Simulation summary

TiSiO4 (space group Cmmm), +1.5% biaxial strain in the (001) plane by DFT (PBEsol) → strain energy per atom 5.158 meV atom⁻¹, average in-plane stress (tensile positive) 6.280 GPa
ordered Hf0.75Zr0.25O2 (space group P1, #1) by SevenNet-l3i5+D3(BJ) (machine-learned potential) → ΔH_f -3.57 eV per atom
SiGe5P8 (space group Pm) by DFT (r2SCAN) → ΔH_f 0.21 eV per atom
PbCdSe2 (space group P-6m2, #187) by r2SCAN+rVV10 (remark: doubtful) → DOS within ~0.2 eV of E_F 0.215 states/eV per atom
MoSeTe (space group P-6m2), -1% biaxial strain in the (0001) plane by DFT-LDA → V/N 21.6 A^3/atom
CeCuBi (space group F-43m, #216), on the lattice of CePdBi by DFT (PBEsol) → DOS within ~0.2 eV of E_F 2.670 states/eV per atom, mean carrier speed at the Fermi energy 0.921 10⁵ m/s, spin polarization near E_F 59.93 %, largest single-site spin moment (m_max) 0.525 Bohr magnetons
Sn2AsBr (space group Pmn2_1, #31), +1% biaxial strain in the (010) plane by DFT-LDA → directional harmonic mean hole mass ⟨1/m_h*⟩⁻¹ 0.316 m₀
BaZnSbF (space group P4/nmm, #129), on the lattice of BaZnAsF by DFT (PBE) → C44 14.68 GPa, Hill-averaged Poisson ratio 0.366, polycrystalline longitudinal elastic wave velocity v_l 3.854 km s⁻¹, polycrystalline transverse sound velocity 1.772 km s⁻¹, Θ_D (elastic) 212.4 K
Co2C (space group Pnnm, #58), +3.6% biaxial strain in the (001) plane by DFT (PBE) → V/N 9.5 A^3/atom [measured: unstrained Co2C (Pnnm): volume = 9.38 Å³/atom (diffraction)]
ordered Al0.5In0.5GaO3 (space group R3, #146), on the lattice of ScInGa2O6 by DFT (PBEsol) → effective mass of electrons 0.21 m₀
ordered In0.5Al0.25Ga0.25Sb0.75As0.25 (space group Amm2, #38) by AM05 → V/N 30.1 A^3/atom
PtS (space group P42/mmc), +2% biaxial strain in the (001) plane by PW91 → lowest zone-center optical phonon frequency (negative if imaginary) 103.0 cm-1
LiCo3C (space group Pm-3m, #221), spins ferromagnetic by MS2 → net magnetic moment μ 0.94 μ_B/atom
D022 VNi3, at 8 GPa by DFT (PBE) → theoretical electronic band gap 0.00 eV
hcp Co, +1.6% biaxial strain in the (0001) plane by PET-OMat-S (machine-learned potential) (remark: without LO-TO splitting) → highest optical phonon frequency at Γ 266 cm-1
TaMoSSe3 (space group P3m1, #156), -1% biaxial strain in the (0001) plane by PBE+D3(BJ) → (0001) out-of-plane strain 0.258 %
6H-GeC (space group P63mc), started as P63mc by GFN1-xTB (tight binding) → theoretical min. direct gap 3.018 eV
ordered Pb3Cd0.5Zn0.5Se4 (space group P2/m, #10), +1.5% biaxial strain in the (001) plane by DFT (PBE) → d_max from Zn to its first coordination shell 2.455 Å, (001) out-of-plane strain -0.807 %
HfCo3B4 (space group P6_3/m, #176) by DFT (PBE) → V/N 9.1 A^3/atom
niggliite (PtSn), -2% uniaxial strain along [11-20] by DFT (PBEsol) → V/N 20.2 A^3/atom [measured: unstrained PtSn (P63/mmc): volume = 19.78 Å³/atom (diffraction)]
CaSnF6 (space group R-3, #148) by DFT (PBE) → theoretical min. direct gap 5.386 eV
PbHfO3 (space group P4mm, #99) by DFT-LDA → ΔH_f -2.92 eV per atom
Ti2CoAl3 (space group P4mm), at 5 GPa by DFT (PBE) → DOS within ~0.2 eV of E_F 0.754 states/eV per atom
CoPt2NiAl4 (space group I4mm, #107) by DFT (PBEsol) → DOS within ~0.2 eV of E_F 0.425 states/eV per atom, spin polarization near E_F 9.72 %, largest single-site spin moment (m_max) 0.542 Bohr magnetons